{"formula": "Ag3Au2Y3", "sg": "P-62m", "case": "+1% uniaxial strain along [11-20]", "xc": "MS-PBEl", "density of states within about 0.2 eV of the Fermi level [states/eV per atom]": 0.548}
{"formula": "CoPt5", "sg": "Amm2", "xc": "PBEsol", "formation energy [eV/atom]": 0.03}
{"formula": "UPSe", "sg": "P4/nmm", "expt.": "UPSe (I4/mmm): saturation moment per atom 0.3433 μB (5 K, spontaneous moment from easy-axis magnetisation)", "xc": "rVV10", "magnetic moment [μB/atom]": 0.78}
{"formula": "Ta2IrAl3", "sg": "P63/mmc", "xc": "PBEsol", "density of states within about 0.4 eV of the Fermi level [states/eV per atom]": 0.522}
{"formula": "Al4ZnAs4S", "sg": "R3m", "case": "-1.2% biaxial strain in the (0001) plane", "xc": "MS2", "calculated band gap [eV]": 1.71}
{"formula": "AuLaZn2Te4", "sg": "P2/m", "case": "at 2 GPa", "xc": "r²SCAN", "remark": "doubtful: the cell's symmetry or starting geometry may have kept it from a lower structure", "volume [Å³/atom]": 26.7}
{"formula": "GeTi3O8", "sg": "P2/m", "xc": "PBEsol", "hole mass (harmonic mean over directions) [m_e]": 1.966}
{"formula": "SiC", "sg": "P21/m", "case": "at 2.5 GPa", "expt.": "SiC (R3m) at ambient pressure: volume 10.36 Å³/atom (diffraction)", "xc": "PBEsol", "volume [Å³/atom]": 10.3}
{"formula": "MgSc2Ge2", "sg": "P4/mbm", "xc": "PET-MAD-S 1.6 (machine-learned potential)", "remark": "without LO-TO splitting", "highest zone-center phonon [cm-1]": 294}
{"formula": "HfAlNbN3", "sg": "P-3m1", "case": "P-3m1 order with 0% unlike pairs", "xc": "r²SCAN", "density [g/cm³]": 9.155, "mean distance to the nearest neighbour [Å]": 2.144, "lattice constant a [Å]": 3.039, "lattice constant c [Å]": 15.44}
{"formula": "AlPt2Si", "sg": "P21/m", "xc": "r²SCAN", "density of states within about 0.2 eV of the Fermi level [states/eV per atom]": 0.198}
{"formula": "PbGeSi4N8", "sg": "I-4", "xc": "mBJ", "hole mass (harmonic mean over directions) [m_e]": 1.696}
{"formula": "Sn2ZnTi5", "sg": "I4/mmm", "case": "on the lattice of Ti5ZnGa2", "xc": "r²SCAN", "density of states within about 0.2 eV of the Fermi level [states/eV per atom]": 0.888}
{"formula": "NpH2", "sg": "Fm-3m", "xc": "TASK", "remark": "not the ground state", "density of states within about 0.2 eV of the Fermi level [states/eV per atom]": 1.124, "mean Fermi velocity [10⁵ m/s]": 1.746, "spin polarisation near the Fermi level [%]": 77.82, "largest spin moment on one atom [μB]": 4.007}
{"formula": "TaC", "sg": "P63/mmc", "case": "started as wurtzite", "expt.": "TaC (Fm-3m): shear modulus 216 GPa (room-temperature experiment of Brown et al. 1966), Young's modulus 560 GPa, Poisson's ratio 0.24 (298 K)", "xc": "PET-MAD-S 1.6 (machine-learned potential)", "shear modulus (Hill average) [GPa]": 107.7, "Young's modulus (Hill average) [GPa]": 281.4, "energy relative to the rocksalt structure [meV/atom]": 105.3, "Poisson's ratio (Hill average)": 0.307, "longitudinal speed of sound in a polycrystal [km/s]": 5.596, "transverse speed of sound in a polycrystal [km/s]": 2.955}
{"formula": "SnTl3Ag2Zr2", "sg": "Fmmm", "xc": "SevenNet-0 (machine-learned potential)", "remark": "without LO-TO splitting", "highest zone-center phonon [cm-1]": 138}
{"formula": "NbYS4", "sg": "C2/c", "xc": "HSE06", "calculated band gap [eV]": 0.96}
{"formula": "GaNi2S4", "sg": "Fd-3m", "xc": "MACE-MPA-0 (machine-learned potential)", "lowest optical phonon at the zone centre (negative if imaginary) [cm⁻¹]": 93.34}
{"formula": "HgBeP", "sg": "P63/mmc", "xc": "revTPSS", "density of states within about 0.2 eV of the Fermi level [states/eV per atom]": 0.288}
{"formula": "Bi2Ca2Sr2Se", "sg": "I4/mmm", "xc": "ωB97X", "onset of strong absorption (10 per μm) [eV]": 4.648, "reflectance at 589 nm [%]": 17.21, "refractive index at 589 nm": 2.418, "extinction coefficient at 589 nm": 0.000, "refractive index at 193 nm": 2.992, "extinction coefficient at 193 nm": 2.050}
{"formula": "SnO", "sg": "Pca21", "case": "+3% uniaxial strain along [100], other dimensions held", "expt.": "unstrained SnO (P4/nmm): refractive index 2.78 (at 589 nm)", "xc": "DSH", "onset of strong absorption (10 per μm) [eV]": 3.658, "reflectance at 589 nm [%]": 18.82, "refractive index at 589 nm": 2.533, "extinction coefficient at 589 nm": 0.000, "refractive index at 193 nm": 1.705, "extinction coefficient at 193 nm": 1.361}
{"formula": "VMn3Ag3S8", "sg": "R-3m", "case": "-0.75% biaxial strain in the (0001) plane", "xc": "PBEsol", "volume [Å³/atom]": 16.8}
{"formula": "Mo2Sc2BC2", "sg": "P1", "xc": "OFR2", "calculated band gap [eV]": 0.00}
{"formula": "Ba2MnNbO6", "sg": "Fm-3m", "case": "no spin", "xc": "AM05+SOC", "density of states within about 0.4 eV of the Fermi level [states/eV per atom]": 0.598}